First-principles data

Formula  Space group  Case  Method  Remark  Result  experiment
CaAgAl6  P4/mmm  -  r²SCAN  -  electron-phonon resistivity at 300 K 14.0 uOhm cm  -
WCuNi2  I-4m2, No. 119  -  PBEsol  -  lowest zone-center optical phonon frequency (negative if imaginary) 173.1 1/cm  -
Sn6As5P  Cm, No. 8  -  rev-vdW-DF2  doubtful: it includes the strain energy of another functional's geometry  ΔH_mix relative to SnP (C2/m) and SnAs (C2/m) 2.146 meV per atom  -
η-Ti3N2  -  under 20 GPa pressure  r²SCAN  -  lowest zone-center optical phonon frequency (negative if imaginary) 166.1 1/cm  -
Ta2PtPd  Cmmm, No. 65  (001) in-plane biaxial strain of +1%  HSE06  -  lowest zone-center optical phonon frequency (negative if imaginary) 54.36 1/cm  -
h-boron nitride  -  +3% shear deformation between [1-100] and [0001]  rev-vdW-DF2  -  calculated minimum vertical band gap 4.484 eV  BN (hexagonal (h-BN), P63/mmc): smallest direct gap = 6.4 eV (film, 300 K, photocurrent spectroscopy)
Cu2Ti  Cmcm, No. 63  -  PBEsol  -  near-Fermi-level density of states (DOS, window half-width ≈ 0.2 eV) 0.550 states/eV per atom  -
RbNa2YCl6  R3, No. 146  -  PET-OMAD-S (machine-learned potential)  -  V/N 28.6 Å³ per atom  -
Mg2LaNbO6  R3, No. 146  -  PBEsol  doubtful  average electron effective mass 2.53 m_e  -
ordered Mg0.6Zn0.4O  I4/mmm, No. 139  -  PET-OMAD-S (machine-learned potential)  -  isotropic average of the lattice thermal conductivity tensor at 300 K 10.80 W m⁻¹ K⁻¹; κ_lat ⊥ c at 300 K 11.84 W m⁻¹ K⁻¹; isotropic average of the lattice thermal conductivity tensor at 300 K in the absence of isotopic disorder 11.02 W m⁻¹ K⁻¹  -
Zn3SnS4  I-42m, No. 121  -  HSE06  -  lowest zone-center optical phonon frequency (negative if imaginary) 58.63 1/cm  -
CdZnGe2Sb4  I-4  -  r²SCAN  -  crystal density 5.603 g/cm3; nearest-neighbor distance averaged over all atoms 2.674 Å; cell parameter a 6.253 Å; c lattice constant 12.28 Å; Sb-site bond length averaged over the 4 nearest neighbours 2.693 Å  -
BeSiB  F-43m, No. 216  in the BeAlB lattice  HSE06  -  near-Fermi-level density of states (DOS, window half-width ≈ 0.2 eV) 0.317 states/eV per atom; average band velocity magnitude at EF 10.96 10⁵ m/s  -
ordered Hf0.5Ti0.5Mn2  F-43m, No. 216  -  PBEsol  -  lowest zone-center optical phonon frequency (negative if imaginary) 146.0 1/cm  -
BeCdGe2As4  I-4  +1% uniaxial strain along [001]  r²SCAN  without LO-TO splitting  highest-frequency Γ mode without LO–TO splitting 469 1/cm  -
ZnN6  P21/c, No. 14  (100) in-plane biaxial strain of +1%  r2SCAN+rVV10  -  V/N 13.5 Å³ per atom  -